Calculated properties

At the PBEsol level, ZrTi$_{3}$O$_{8}$ [#3] (-1.6% uniaxial strain along [001]) shows a calculated minimum direct energy gap of 2.871 eV. At the PET-OMat-S (machine-learned potential) level, a sheet of boron phosphide shows a heat of formation of 0.0 eV per atom. According to LDA, ZrSi$_{5}$N$_{8}$ [#6] has a heat of formation of -1.4 eV per atom. According to revPBE, InGaN$_{2}$ [#156] (-0.5% uniaxial strain along [0001]) has an orientationally averaged effective hole mass (harmonic average) of 0.195 m_0. According to PBE, Fe$_{3}$GaBi [#166] (+1.6% biaxial strain in the (0001) plane) has a near-Fermi-level density of states (DOS, window half-width ≈ 0.2 eV) of 0.626 states/eV per atom, a spin polarisation near the Fermi level of -6.32 %, a max. atomic spin moment m$_{s}$ of 2.271 μ_B, an E$_{strain}$ of 4.057 meV atom⁻¹ and an average in-plane stress (σ$_{xx}$ + σ$_{yy}$)/2 (tensile > 0) of 2.714 GPa. At the SevenNet-l3i5 (machine-learned potential) level, TaHf$_{2}$WO$_{8}$ [#35] shows a modulus of rigidity (Hill average) of 76.39 GPa, a Hill-averaged Young's modulus of 204.5 GPa, an isotropic Poisson ratio (VRH) of 0.339, a longitudinal wave speed c$_{L}$ in a polycrystal of 5.801 km s⁻¹, a polycrystalline transverse sound velocity of 2.866 km s⁻¹ and a Debye temperature Θ$_{D}$ from the average sound velocity of 411.2 K. According to PBEsol, SnGe2SiO8 [Cmm2] (remark: doubtful: it includes the strain energy of another functional's geometry) has a heat of formation of -1.9 eV per atom. In experiments on unstrained GaPO4 (P3121), the volume is 12.60 Å³/atom (173 K, diffraction). At the PBE level, alpha-GaPO4 [P3121] (+1.5% biaxial strain in the (0001) plane) shows an average volume per atom of 14 Å³ per atom. According to PET-MAD-S 1.6 (machine-learned potential), diantimony pentoxide [#14] (+1.6% biaxial strain in the (100) plane) has an E$_{strain}$ of 5.905 meV atom⁻¹ and an average in-plane stress (σ$_{xx}$ + σ$_{yy}$)/2 (tensile > 0) of 5.082 GPa. According to PET-OMat-S (machine-learned potential), PbSi$_{3}$C$_{2}$Ge$_{2}$ [#156] (remark: doubtful: it includes the strain energy of another functional's geometry) has a heat of formation of 0.3 eV per atom. According to HSE06, TiGeO$_{4}$ [#65] has a calculated VBM–CBM gap of 2.8 eV. According to PBE, PrFe$_{9}$Si$_{4}$ [#140] has a cell length a of 7.830 Å and a lattice parameter c of 11.52 Å.